Ti2CN (P3m1)
functional: GFN1-xTB (tight binding)
total energy with respect to the P-3m1-ordered phase: -11.39 meV per atom

CsI (P6_3/mmc), under 1 GPa pressure
functional: PBE+D3
volume per atom: 54.8 A^3/atom
experiment: CsI (Pm-3m) at ambient pressure: volume 47.62 Å³/atom (diffraction)

HfTiSe2Te2 (P3m1)
functional: SCAN
mean density of states in a window of roughly ±0.2 eV centred on EF: 0.279 states/eV per atom

PtFe2 (P-3m1)
functional: DFT-PBE
net spin moment: 1.98 μB per atom

ordered InSb0.25As0.75 (P-43m)
functional: DFT-PBE
remark: doubtful
modulus of rigidity (Hill average): 17.31 GPa
isotropic Young's modulus in the Voigt–Reuss–Hill (VRH) scheme: 46.15 GPa
C11: 62.76 GPa
C12: 37.72 GPa
C44: 21.51 GPa
Poisson's ratio (Voigt–Reuss–Hill average): 0.333

TiAlRu2 (P4/mmm)
functional: DFT-PBEsol
volume per atom: 13.7 A^3/atom

WCo (Pm-3m)
functional: DFT-r2SCAN
net spin moment: 0.00 μB per atom

Nb2O5 (Pbam), -1.5% isotropic strain within the (001) plane
functional: DFT-r2SCAN
E_strained − E_unstrained: 2.274 meV per atom
⟨σ∥⟩ (tension positive): -1.430 GPa